First-principles data

PBEsol predicts that CuAu2AsSe4 in I-42m (remark: without LO-TO splitting) has a highest zone-center phonon frequency of 205 cm-1.

HSE06 gives double perovskite Ba2CdWO6 (remark: without LO-TO splitting) a highest zone-center phonon frequency of 861 cm-1. In experiments on it, the highest zone-centre phonon is 845 cm⁻¹ (powder, Raman).